{"compound": "Pd7Se4", "space_group": "P21212", "method": "r²SCAN", "ρph(300 K) along the best-conducting direction (r2SCAN) [μΩ cm]": 70.64}
{"compound": "Au6Ca2Ge3", "space_group": "R-3c", "method": "r²SCAN", "ρph(300 K) along the best-conducting direction (r2SCAN) [μΩ cm]": 66.25, "r2SCAN electrical resistivity anisotropy ratio (max/min)": 1.48, "phonon-limited resistivity at 77 K from the Ziman formula (r2SCAN) [μΩ cm]": 19.42, "r2SCAN phonon-limited TCR at 300 K [% per K]": 0.340, "τ_Drude (300 K, r2SCAN) [fs]": 4.5, "plasma energy ħω_p (r2SCAN) [eV]": 3.58}
{"compound": "Ti2Hf2C3", "space_group": "C2/m", "method": "r²SCAN", "ρph(300 K) along the best-conducting direction (r2SCAN) [μΩ cm]": 13.53, "r2SCAN electrical resistivity anisotropy ratio (max/min)": 3.30, "phonon-limited resistivity at 77 K from the Ziman formula (r2SCAN) [μΩ cm]": 1.57, "r2SCAN phonon-limited TCR at 300 K [% per K]": 0.478, "τ_Drude (300 K, r2SCAN) [fs]": 18.5, "plasma energy ħω_p (r2SCAN) [eV]": 3.59}
{"compound": "KPd6Se2", "space_group": "P4/mmm", "method": "r²SCAN", "ρph(300 K) along the best-conducting direction (r2SCAN) [μΩ cm]": 69.23}
{"compound": "Ni2TiMg3", "space_group": "Fd-3m", "method": "r²SCAN", "ρph(300 K) along the best-conducting direction (r2SCAN) [μΩ cm]": 30.53, "r2SCAN electrical resistivity anisotropy ratio (max/min)": 1.00, "phonon-limited resistivity at 77 K from the Ziman formula (r2SCAN) [μΩ cm]": 3.35, "r2SCAN phonon-limited TCR at 300 K [% per K]": 0.385, "τ_Drude (300 K, r2SCAN) [fs]": 22.0, "plasma energy ħω_p (r2SCAN) [eV]": 2.70}
{"compound": "Pt7Ba3B2", "space_group": "R-3m", "method": "r²SCAN", "ρph(300 K) along the best-conducting direction (r2SCAN) [μΩ cm]": 16.07}
{"compound": "CuSr2GeSi2", "space_group": "Fmmm", "method": "r²SCAN", "ρph(300 K) along the best-conducting direction (r2SCAN) [μΩ cm]": 32.18}
{"compound": "RuTm3", "space_group": "Pnma", "method": "r²SCAN", "ρph(300 K) along the best-conducting direction (r2SCAN) [μΩ cm]": 87.59}
{"compound": "Ir7Tm4Ge6", "space_group": "Im-3m", "method": "r²SCAN", "ρph(300 K) along the best-conducting direction (r2SCAN) [μΩ cm]": 39.41}
{"compound": "NiCu2Zn", "space_group": "P4/mmm", "method": "r²SCAN", "ρph(300 K) along the best-conducting direction (r2SCAN) [μΩ cm]": 3.28, "r2SCAN electrical resistivity anisotropy ratio (max/min)": 2.22, "phonon-limited resistivity at 77 K from the Ziman formula (r2SCAN) [μΩ cm]": 0.59, "r2SCAN phonon-limited TCR at 300 K [% per K]": 0.365, "τ_Drude (300 K, r2SCAN) [fs]": 34.3, "plasma energy ħω_p (r2SCAN) [eV]": 5.96}
{"compound": "Mo4W3", "space_group": "I4/mmm", "method": "r²SCAN", "ρph(300 K) along the best-conducting direction (r2SCAN) [μΩ cm]": 6.47}
{"compound": "Ni3Sn7", "space_group": "Im-3m", "method": "r²SCAN", "ρph(300 K) along the best-conducting direction (r2SCAN) [μΩ cm]": 63.38, "r2SCAN electrical resistivity anisotropy ratio (max/min)": 1.00, "phonon-limited resistivity at 77 K from the Ziman formula (r2SCAN) [μΩ cm]": 13.72, "r2SCAN phonon-limited TCR at 300 K [% per K]": 0.342, "τ_Drude (300 K, r2SCAN) [fs]": 4.7, "plasma energy ħω_p (r2SCAN) [eV]": 4.07}
{"compound": "ThY4As5", "space_group": "Immm", "method": "r²SCAN", "ρph(300 K) along the best-conducting direction (r2SCAN) [μΩ cm]": 20.82}
{"compound": "Ni2HoB", "space_group": "P6422", "method": "r²SCAN", "ρph(300 K) along the best-conducting direction (r2SCAN) [μΩ cm]": 39.81}
{"compound": "ErCaTe2", "space_group": "R-3m", "method": "r²SCAN", "ρph(300 K) along the best-conducting direction (r2SCAN) [μΩ cm]": 28.56}
{"compound": "TaZr3C4", "space_group": "Pm-3m", "method": "r²SCAN", "ρph(300 K) along the best-conducting direction (r2SCAN) [μΩ cm]": 20.36}
{"compound": "Zr4N5", "space_group": "C2/m", "method": "r²SCAN", "ρph(300 K) along the best-conducting direction (r2SCAN) [μΩ cm]": 50.91}
{"compound": "IrTe2", "space_group": "P-3m1", "method": "r²SCAN", "ρph(300 K) along the best-conducting direction (r2SCAN) [μΩ cm]": 37.52, "r2SCAN electrical resistivity anisotropy ratio (max/min)": 2.08, "phonon-limited resistivity at 77 K from the Ziman formula (r2SCAN) [μΩ cm]": 9.23, "r2SCAN phonon-limited TCR at 300 K [% per K]": 0.346, "τ_Drude (300 K, r2SCAN) [fs]": 4.8, "plasma energy ħω_p (r2SCAN) [eV]": 4.75, "lab value": "plasma energy = 4.84 eV (single crystal, in the basal plane, 300 K, reflectance)"}
{"compound": "Mg2ZnAl3", "space_group": "R-3m", "method": "r²SCAN", "ρph(300 K) along the best-conducting direction (r2SCAN) [μΩ cm]": 7.86}
{"compound": "SnZnAg6", "space_group": "Pmm2", "method": "r²SCAN", "ρph(300 K) along the best-conducting direction (r2SCAN) [μΩ cm]": 8.11, "r2SCAN electrical resistivity anisotropy ratio (max/min)": 1.48, "phonon-limited resistivity at 77 K from the Ziman formula (r2SCAN) [μΩ cm]": 2.14, "r2SCAN phonon-limited TCR at 300 K [% per K]": 0.342, "τ_Drude (300 K, r2SCAN) [fs]": 9.4, "plasma energy ħω_p (r2SCAN) [eV]": 7.22}
{"compound": "Nb3Ge2", "space_group": "P4/mbm", "method": "r²SCAN", "ρph(300 K) along the best-conducting direction (r2SCAN) [μΩ cm]": 51.43}
{"compound": "Sc5Ni2Al3", "space_group": "Cmcm", "method": "r²SCAN", "ρph(300 K) along the best-conducting direction (r2SCAN) [μΩ cm]": 71.80}
{"compound": "IrScSi", "space_group": "Pnma", "method": "r²SCAN", "ρph(300 K) along the best-conducting direction (r2SCAN) [μΩ cm]": 60.25}